Calculated properties

[DFT-PBE] HfTiSiGeO8 in I-4m2 (remark: doubtful): electron effective mass m* = 5.00 m₀
[WC] ordered Na0.5Li0.5Ta0.5Nb0.5O3 in R3: calculated E_gap = 3.03 eV
[WC] zinc-blende CdS in F-43m, (110) surface, 14.4 Å film (remark: doubtful: it includes the strain energy of another functional's geometry): γ_surf = 0.50 J/m^2
[SevenNet-0 (machine-learned potential)] ordered Mg1.5Cd0.5HF3 in C2/m: volume per atom = 13.2 Å³/atom
[DFT-PBE] Na2CdPb in F-43m, (110) surface, 5.3 Å film: work function φ = 2.82 eV
[DFT-r2SCAN] SrCaPBr in P4/mmm, (110) surface, d_slab = 6.1 Å (remark: doubtful: it includes the strain energy of another functional's geometry): γ_surf = 0.31 J/m^2
[DFT-PBE] TiAu4 in C2/m, point defect Mn_Ti, sublattice concentration 1/6: lattice constant a = 9.290 Å, lattice constant b = 4.018 Å, c lattice constant = 6.569 Å, average distance from the dopant site to its 12 nearest neighbors = 2.898 Å, per-atom volume change ΔV/V_0 = -0.084 %
[DFT-PBEsol] CaCoNiAs2 in I-4m2: volume per atom = 15.9 Å³/atom
[DFT-PBE] ordered SnS0.5Se0.5 in Pmn2_1, (100) surface, d_slab = 4.1 Å: mean nearest-neighbour (NN) spacing = 2.657 Å, height difference between the highest and lowest nuclei in the film = 3.254 Å, shortest interatomic distance d_min = 2.608 Å
[PBE+D3] BiInBr6, sheet, under +2.4% of biaxial strain in its plane: calculated largest spacing between adjacent energy levels near the Fermi level = 2.752 eV, calculated energy of the lowest unoccupied state relative to the highest occupied state = 2.752 eV
[DFT-PBE] carobbiite (KF), (001) surface, d_slab = 13.6 Å: calculated E_gap = 5.17 eV [experiment: bulk KF (Fm-3m): band gap 10.9 eV]
[WC] Ag5PS4ICl in Pm: calculated E_gap = 1.06 eV
[MACE-MPA-0+D3(BJ) (machine-learned potential)] GaAl2Sb3 in P3m1, (11-20) surface, d_slab = 8.8 Å: γ_surf = 0.70 J/m^2
[PBE0] SnSSe in P2/m, 2D sheet, number of layers: 1: electron affinity (EA) = 4.81 eV
[DFT (LDA)] TaMoSe4 in Cm: E_f = -0.75 eV per atom
[PET-OMat-S (machine-learned potential)] MoSSe in P-6m2, point defect V_S (q = 0), 24-atom supercell, elemental reference states (remark: doubtful: it includes the strain energy of another functional's geometry): energy of formation = 2.94 eV
[DFT-HSE06] ZrSiC2 in P6_3mc, (11-20) surface, d_slab = 8.3 Å: ionisation energy = 4.08 eV
[DFT-r2SCAN] HfTa2NbC4 in C2/m, (010) surface, d_slab = 4.8 Å: γ_surf = 3.69 J/m^2
[DFT-PBEsol] TaNb3P4 in C2, Zr substituting for Nb (site 2 of 2), 1 in 12: lattice constant a = 4.704 Å, lattice constant b = 11.33 Å, c lattice constant = 4.701 Å, average distance from the dopant site to its 6 nearest neighbors = 2.573 Å, per-atom volume change ΔV/V_0 = 0.978 %
[DFT-r2SCAN] BaCl2 in P-62m: volume per atom = 29.4 Å³/atom [experiment: BaCl2 (Fm-3m): volume 32.95 Å³/atom (diffraction)]
[PBE+D3(BJ)] HfTe2 in P-3m1, sheet, 3 layers: energy of cleavage = 0.55 J/m^2
[DFT-r2SCAN] TiPtSiGe in Pmn2_1, (100) surface, d_slab = 5.5 Å: work function φ = 4.44 eV
[PET-MAD-S 1.6 (machine-learned potential)] wurtzite AlP in P6_3mc, point defect S_P, sublattice concentration 1/18: substitution energy E_sub = -0.74 eV
[PBE+D3(BJ)] ordered GaSe0.25S0.75 in P3m1: lattice constant a = 3.649 Å, c lattice constant = 15.58 Å
[DFT (LDA)] gamma-SnF2 in P41212, (001) surface, 6.1 Å film (remark: doubtful: it includes the strain energy of another functional's geometry): γ_surf = 0.47 J/m^2
[DFT-PBE] CaZrSb2 in R-3m, (11-20) surface, d_slab = 4.2 Å: γ_surf = 0.65 J/m^2
[DFT-PBE] AgAl in P-6m2, (11-20) surface, d_slab = 10.4 Å: work function φ = 4.08 eV
[HSE03] Sb2Se3 in Pnma, 2D sheet, 3-layer: electron affinity (EA) = 4.16 eV [experiment: Sb2Se3 (Pnma): electron affinity 4.15 eV]
[WC] AlCu in P4/mmm: N(E) within ~0.4 eV of E_F = 0.317 states/eV per atom, isotropically averaged Drude plasma energy = 8.435 eV, ab-plane unscreened plasma frequency = 7.822 eV, c-axis Drude plasma frequency = 9.544 eV, orientationally averaged ρλ figure of merit = 7.649 10⁻¹⁶ Ω m², bulk resistivity × MFP, basal plane = 8.817 10⁻¹⁶ Ω m²
[PET-OMAD-S (machine-learned potential)] ordered In0.5Al0.5P0.5As0.5 in Cm: volume per atom = 24.1 Å³/atom
[MACE-MPA-0 (machine-learned potential)] Co3NiSi8 in Pmmm, Pt substituting for Co (site 2 of 2), 1 in 6: substitution energy E_sub = 0.40 eV
[HSE06@PBE] ordered InTe0.5Se0.5 in Cm, 2D sheet, 2-layer (remark: doubtful): electron affinity (EA) = 4.20 eV